DFT results

ReSSe (space group P-3m1)
functional: rev-vdW-DF2
elastic constant C33: 53.27 GPa
elastic constant C44: 12.57 GPa
Poisson's ratio (Hill average): 0.279

ordered Si0.5Ge0.5 (space group P-3m1)
functional: GFN1-xTB (tight binding)
elastic constant C33: 144.1 GPa
elastic constant C44: 30.90 GPa
Poisson's ratio (Hill average): 0.289
Vickers hardness (empirical estimate): 5.621 GPa
longitudinal speed of sound in a polycrystal: 5.898 km/s
transverse speed of sound in a polycrystal: 3.212 km/s

NaLaZr2O6 (space group P4/mmm)
functional: DFT (PBE)
elastic constant C33: 314.1 GPa
elastic constant C44: 56.23 GPa
Poisson's ratio (Hill average): 0.294
longitudinal speed of sound in a polycrystal: 7.048 km/s
transverse speed of sound in a polycrystal: 3.809 km/s
elastic Debye temperature: 523.4 K

MgAl2ZrO6 (space group P4/mmm)
functional: DFT (PBEsol)
elastic constant C33: 381.2 GPa
elastic constant C44: 97.77 GPa

InAl2Sb3 (space group P3m1)
functional: DFT-LDA
elastic constant C33: 99.66 GPa
elastic constant C44: 23.75 GPa

Ga2Al2PSb3 (space group P-4m2)
functional: DFT (PBEsol)
elastic constant C33: 91.09 GPa
elastic constant C44: 39.96 GPa
Poisson's ratio (Hill average): 0.265
Vickers hardness (empirical estimate): 4.897 GPa
longitudinal speed of sound in a polycrystal: 4.701 km/s
transverse speed of sound in a polycrystal: 2.658 km/s

Cu2InGaO4 (space group P-3m1)
functional: PBE+D3
elastic constant C33: 386.9 GPa
elastic constant C44: 20.86 GPa
Poisson's ratio (Hill average): 0.360
longitudinal speed of sound in a polycrystal: 5.503 km/s
transverse speed of sound in a polycrystal: 2.577 km/s
elastic Debye temperature: 371.0 K

ordered Zn0.2Hg0.8S (space group I-4m2)
functional: r2SCAN meta-GGA
elastic constant C33: 77.90 GPa
elastic constant C44: 24.74 GPa
Poisson's ratio (Hill average): 0.373
longitudinal speed of sound in a polycrystal: 3.502 km/s
transverse speed of sound in a polycrystal: 1.577 km/s
elastic Debye temperature: 182.0 K

InGa2As3 (space group P3m1)
functional: r2SCAN meta-GGA
elastic constant C33: 137.6 GPa
elastic constant C44: 35.02 GPa
Poisson's ratio (Hill average): 0.255
Vickers hardness (empirical estimate): 5.763 GPa
longitudinal speed of sound in a polycrystal: 4.643 km/s
transverse speed of sound in a polycrystal: 2.664 km/s

ordered Ge0.25Si0.75 (space group P3m1)
functional: DFT (PBE)
elastic constant C33: 192.7 GPa
elastic constant C44: 46.91 GPa
Poisson's ratio (Hill average): 0.209
Vickers hardness (empirical estimate): 8.913 GPa
longitudinal speed of sound in a polycrystal: 7.212 km/s
transverse speed of sound in a polycrystal: 4.376 km/s

Sr2ScNbO6 (space group P4/mmm)
functional: DFT (PBEsol)
elastic constant C33: 305.1 GPa
elastic constant C44: 64.95 GPa
Poisson's ratio (Hill average): 0.265
longitudinal speed of sound in a polycrystal: 7.381 km/s
transverse speed of sound in a polycrystal: 4.173 km/s
elastic Debye temperature: 585.6 K

wurtzite zinc telluride (space group P6_3mc)
functional: DFT (PBEsol)
elastic constant C33: 100.8 GPa
elastic constant C44: 19.50 GPa
Poisson's ratio (Hill average): 0.296
longitudinal speed of sound in a polycrystal: 3.784 km/s
transverse speed of sound in a polycrystal: 2.037 km/s
elastic Debye temperature: 223.0 K
measured: ZnTe (F-43m): Poisson's ratio = 0.3, longitudinal speed of sound = 3.8 km/s (298 K); ZnTe (zinc blende, F-43m): Debye temperature = 215 K (effective value from Lamb-Mössbauer factor, 67Zn Mössbauer recoil-free fraction)

CaAs2O6 (space group P-31m)
functional: DFT (PBE)
elastic constant C33: 141.1 GPa
elastic constant C44: 45.37 GPa
Poisson's ratio (Hill average): 0.269
longitudinal speed of sound in a polycrystal: 6.758 km/s
transverse speed of sound in a polycrystal: 3.797 km/s
elastic Debye temperature: 549.4 K

matlockite-type BaFCl (space group P4/nmm)
functional: DFT (PBEsol)
elastic constant C33: 67.87 GPa
elastic constant C44: 20.29 GPa
Poisson's ratio (Hill average): 0.312
longitudinal speed of sound in a polycrystal: 4.017 km/s
transverse speed of sound in a polycrystal: 2.099 km/s
elastic Debye temperature: 246.7 K
measured: C33 = 65.6 GPa (sound velocities), C44 = 20.4 GPa (sound velocities)

ordered Mg2Si0.5Ge0.5 (space group P4/mmm)
functional: r2SCAN meta-GGA
elastic constant C33: 126.8 GPa
elastic constant C44: 49.44 GPa
Poisson's ratio (Hill average): 0.162
longitudinal speed of sound in a polycrystal: 6.974 km/s
transverse speed of sound in a polycrystal: 4.431 km/s
elastic Debye temperature: 523.4 K

Ba2TiPbO6 (space group P4/mmm)
functional: DFT (PBE)
elastic constant C33: 222.5 GPa
elastic constant C44: 75.53 GPa

rutile germanium oxide (space group P4_2/mnm)
functional: r2SCAN meta-GGA
elastic constant C33: 585.9 GPa
elastic constant C44: 158.3 GPa
Poisson's ratio (Hill average): 0.253
longitudinal speed of sound in a polycrystal: 8.501 km/s
transverse speed of sound in a polycrystal: 4.886 km/s
elastic Debye temperature: 768.2 K
measured: C33 = 599.4 GPa (single crystal, ultrasonics), C44 = 161.5 GPa (single crystal, ultrasonics), Poisson's ratio = 0.256 (rutile, 293 K, Hill average of single-crystal elastic constants, ultrasonic pulse), longitudinal speed of sound = 8.56 km/s (rutile, 293 K, Hill average of single-crystal elastic constants, ultrasonic pulse), transverse speed of sound = 4.9 km/s (rutile, 298 K), Debye temperature = 870 K (tetragonal)

GaBSb2 (space group P3m1)
functional: r2SCAN meta-GGA
elastic constant C33: 181.3 GPa
elastic constant C44: 39.70 GPa
Poisson's ratio (Hill average): 0.226
Vickers hardness (empirical estimate): 7.045 GPa
longitudinal speed of sound in a polycrystal: 4.765 km/s
transverse speed of sound in a polycrystal: 2.836 km/s

InGa3P3As (space group P3m1)
functional: DFT (PBEsol)
elastic constant C33: 165.5 GPa
elastic constant C44: 34.95 GPa
Poisson's ratio (Hill average): 0.258
Vickers hardness (empirical estimate): 6.493 GPa
longitudinal speed of sound in a polycrystal: 5.335 km/s
transverse speed of sound in a polycrystal: 3.045 km/s

carbon (C) (space group R-3)
functional: DFT (PBEsol)
elastic constant C33: 926.3 GPa
elastic constant C44: 478.9 GPa
Poisson's ratio (Hill average): 0.049
Vickers hardness (empirical estimate): 75.36 GPa
longitudinal speed of sound in a polycrystal: 17.11 km/s
transverse speed of sound in a polycrystal: 11.79 km/s
measured: C (diamond, Fd-3m): Poisson's ratio = 0.07 (CVD), Vickers hardness = 10000 kgf/mm², longitudinal speed of sound = 18240 m/s, transverse speed of sound = 12.8 km/s

ilmenite-type zinc metasilicate
functional: DFT (PBE)
elastic constant C33: 274.7 GPa
elastic constant C44: 20.16 GPa

In2GaSb3 (space group P3m1)
functional: r2SCAN meta-GGA
elastic constant C33: 92.42 GPa
elastic constant C44: 22.24 GPa
Poisson's ratio (Hill average): 0.270
Vickers hardness (empirical estimate): 3.779 GPa
longitudinal speed of sound in a polycrystal: 3.781 km/s
transverse speed of sound in a polycrystal: 2.123 km/s

CdI2 (space group P42/nmc), on the lattice of HgI2
functional: DFT-LDA
elastic constant C33: 19.31 GPa
elastic constant C44: 9.45 GPa
Poisson's ratio (Hill average): 0.321
measured: unstrained CdI2 (CdI2 type, P-3m1): Poisson's ratio = 0.305 (298 K, Hill average from single-crystal constants, Brillouin scattering)

K3BaSe2I (space group P4/mmm)
functional: rev-vdW-DF2
elastic constant C33: 50.81 GPa
elastic constant C44: 4.58 GPa
Poisson's ratio (Hill average): 0.275
longitudinal speed of sound in a polycrystal: 3.298 km/s
transverse speed of sound in a polycrystal: 1.837 km/s
elastic Debye temperature: 173.1 K

Sc3GaH12 (space group R-3m)
functional: r2SCAN meta-GGA
elastic constant C33: 70.23 GPa
elastic constant C44: 8.49 GPa
Poisson's ratio (Hill average): 0.271
longitudinal speed of sound in a polycrystal: 5.856 km/s
transverse speed of sound in a polycrystal: 3.284 km/s
elastic Debye temperature: 431.1 K

Ga2AlN3 (space group I-4m2)
functional: DFT (PBEsol)
elastic constant C33: 272.1 GPa
elastic constant C44: 159.5 GPa
Poisson's ratio (Hill average): 0.260
Vickers hardness (empirical estimate): 16.62 GPa
longitudinal speed of sound in a polycrystal: 8.070 km/s
transverse speed of sound in a polycrystal: 4.594 km/s

Mg5ZnS6 (space group P4/mmm)
functional: DFT (PBEsol)
elastic constant C33: 154.7 GPa
elastic constant C44: 54.15 GPa

SnSSe (space group P3m1), constrained to the ZrSSe lattice
functional: PBE+D3(BJ)
elastic constant C33: 42.79 GPa
elastic constant C44: 12.37 GPa

ordered MgS0.5Te0.5 (space group R3m)
functional: DFT (PBE)
elastic constant C33: 75.23 GPa
elastic constant C44: 12.77 GPa
Poisson's ratio (Hill average): 0.334
longitudinal speed of sound in a polycrystal: 4.524 km/s
transverse speed of sound in a polycrystal: 2.258 km/s
elastic Debye temperature: 247.4 K

Zn2SSe (space group P4/mmm)
functional: DFT (PBEsol)
elastic constant C33: 174.1 GPa
elastic constant C44: 48.69 GPa

AlIn2GaO6 (space group R3)
functional: DFT (PBE)
elastic constant C33: 261.7 GPa
elastic constant C44: 67.10 GPa
Poisson's ratio (Hill average): 0.313
longitudinal speed of sound in a polycrystal: 6.696 km/s
transverse speed of sound in a polycrystal: 3.494 km/s
elastic Debye temperature: 519.6 K

ordered Ga0.5Al0.5N (space group P-4m2)
functional: DFT (PBEsol)
elastic constant C33: 273.9 GPa
elastic constant C44: 164.6 GPa